orthorhombic ordered ZnS0.25Se0.75 [Pmc2_1] was studied in PET-MAD-S 1.6 (machine-learned potential), where its relative energy E_rel (reference: Pmn21 ordering) equals 0.689 meV/atom.

Within DFT-PBEsol, Be5Fe [F-43m] (+1.5% uniaxial strain along [001]) is found to have a mean density of states in a window of roughly ±0.2 eV centred on EF of 0.542 states/eV per atom, a spin polarization ratio near the Fermi energy of -57.51 %, a highest spin moment of any atom of 1.300 Bohr magnetons, a magnetocrystalline anisotropy per atom (positive favours an easy axis over an easy plane) of 0.008 meV/atom, a magnetocrystalline anisotropy energy per unit volume (positive values favor an easy axis) of 0.152 MJ/m³ and an orbital moment m_orb of the most strongly magnetic element of 0.103 Bohr magnetons.

hexagonal Ga4 Sc1 Zr1 [P6/mmm] was studied in PET-OMAD-S (machine-learned potential), where its lowest zone-center optical phonon frequency (negative if imaginary) equals 67.16 cm^-1.

Within mTASK, monoclinic Cd6 S2 Se1 Te3 [Cm] (-2% isotropic strain within the (001) plane) is found to have an electron effective mass m* of 0.17 mₑ.

monoclinic Cs2 In1 Sb1 [P2_1/m] (-1% uniaxial strain parallel to [010]) was studied in AM05, where its theoretical bandgap equals 0.35 eV.

rhombohedral In1 Sb1 Te2 [R-3m] was studied in DFT-HSE06, where its theoretical bandgap equals 0.00 eV.

tetragonal Al1 Au1 Ge1 Se4 [I-4] was studied in DFT-r2SCAN, where its atomic volume equals 25.0 Å³ per atom.

Within DFT-PBEsol, trigonal Ag1 Au1 In2 Pd2 [P3m1] (+1% isotropic strain within the (0001) plane) is found to have an atomic volume of 17.3 Å³ per atom.

Within DFT-PBEsol, tetragonal Ir2 V1 Zn1 [P4/mmm] is found to have an elastic stiffness coefficient c13 of 217.1 GPa, an elastic stiffness coefficient c33 of 293.1 GPa, an elastic stiffness coefficient c44 of 137.3 GPa, a ν (Hill average) of 0.321, a vL (polycrystal) of 5.039 km s⁻¹ and an aggregate shear-wave velocity VS of 2.588 km s⁻¹.

kesterite Cu2ZnSiS4 [I-4] was studied in DFT-r2SCAN, where its atomic volume equals 18.0 Å³ per atom. Experimentally, Cu2ZnSiS4 (Pmn21) has a volume of 18.26 Å³/atom (296 K, diffraction).

orthorhombic Ir2 La1 Y1 Zn1 [Pmmn] (at 3 gigapascals) was studied in BEEF-vdW, where its atomic volume equals 21.0 Å³ per atom.

Within DFT-r2SCAN, MnAl3 [P42/mnm] (+1.6% biaxial strain in the (001) plane, other dimensions held) is found to have a magnetic moment per atom of 0.25 μB per atom.

Within DFT-r2SCAN, orthorhombic As1 B2 In3 Sb4 [Imm2] is found to have a theoretical bandgap of 0.00 eV.

Within r²SCAN+D3(BJ), Na6H4ClF [C2/m] is found to have a static dielectric constant κ of 8.3.

Within DFT-PBEsol, KMn2S2 [I4/mmm] is found to have an atomic volume of 16.9 Å³ per atom.

Within DFT-PBEsol, GeIn2S4 [C2/m] is found to have an enthalpy of formation of -0.47 eV per atom.

Within rev-vdW-DF2, V2Zr2S5Se3 [Pm] is found to have a mean density of states in a window of roughly ±0.4 eV centred on EF of 0.541 states/eV per atom, a spin polarization ratio near the Fermi energy of 62.28 % and a highest spin moment of any atom of 1.071 Bohr magnetons.

tetragonal Hf1 Mn2 Ta1 [P4/mmm] was studied in DFT-PBEsol, where its magnetic moment per atom equals 0.09 μB per atom.

Within TM, trigonal Pt2 Se6 V1 [P-3m1] (keeping the VPt2S6 lattice) is found to have a theoretical bandgap of 0.00 eV.

Cd3Pb4S3Se4 [R3m] was studied in DFT-r2SCAN (remark: doubtful: it includes the strain energy of another functional's geometry), where its enthalpy of formation equals -0.65 eV per atom.

tetragonal Co1 Nb1 Se2 [P-4m2] (+2.4% isotropic strain within the (001) plane) was studied in vdW-DF-cx, where its mean density of states in a window of roughly ±0.2 eV centred on EF equals 0.784 states/eV per atom, its ⟨vF⟩ equals 1.637 10⁵ m/s, its spin polarization ratio near the Fermi energy equals -3.29 %, its highest spin moment of any atom equals 0.528 Bohr magnetons, its E(ε) − E(0) equals 11.69 meV/atom and its mean in-plane stress σ∥ (positive = tensile) equals 3.550 GPa.

Within DFT-r2SCAN, rhombohedral C3 Mo1 N1 Ti3 [R3m] (-1.5% isotropic strain within the (10-10) plane) is found to have an atomic volume of 9.8 Å³ per atom.

rhombohedral ordered Mg0.8Zn0.2S [R3m] (+0.75% uniaxial strain parallel to [11-20]) was studied in SevenNet-l3i5 (machine-learned potential), where its E(ε) − E(0) equals 0.235 meV/atom and its σ_uniaxial (tensile > 0) equals 0.442 GPa.

tetragonal Bi2 O2 Se1 [I4/mmm] (-1.5% uniaxial strain parallel to [100]) was studied in r²SCAN0, where its atomic volume equals 18.1 Å³ per atom. As measured, unstrained Bi2 O2 Se1 (I4/mmm) has a volume of 18.49 Å³/atom (diffraction).

Within BLYP, Fe5Tl [P4/mmm] is found to have a theoretical bandgap of 0.00 eV.

Within DFT (LDA), triclinic C14H12O8S4 [P-1] (+2.4% uniaxial strain parallel to [100]) is found to have a directional harmonic mean hole mass ⟨1/mh*⟩⁻¹ of 2.267 mₑ.

monoclinic Al2 As4 Ga4 P1 Sb1 [Cm] was studied in MACE-MPA-0 (machine-learned potential), where its G_VRH equals 32.94 GPa, its Young's modulus E in the Hill approximation equals 84.89 GPa, its ν (Hill average) equals 0.289, its Vickers hardness predicted by an empirical model equals 4.973 GPa, its vL (polycrystal) equals 4.947 km s⁻¹ and its aggregate shear-wave velocity VS equals 2.696 km s⁻¹.

monoclinic Ag2 Cd2 Ga1 In1 [Pm] was studied in SCAN+rVV10, where its mean density of states in a window of roughly ±0.2 eV centred on EF equals 0.291 states/eV per atom.

SrBi2TiO6 [R3] was studied in DFT-PBEsol, where its directional harmonic mean hole mass ⟨1/mh*⟩⁻¹ equals 2.472 mₑ and its median energy of optical excitations equals 5.408 eV.

trigonal Pt1 Se10 Ti4 [P-3m1] was studied in rev-vdW-DF2, where its atomic volume equals 21.6 Å³ per atom.

Within DFT-PBEsol, Cr3Si-type V3Ge is found to have a mean density of states in a window of roughly ±0.2 eV centred on EF of 1.554 states/eV per atom.

Pb4HgS5 [R-3m] was studied in vdW-DF (remark: doubtful), where its electron effective mass m* equals 0.20 mₑ.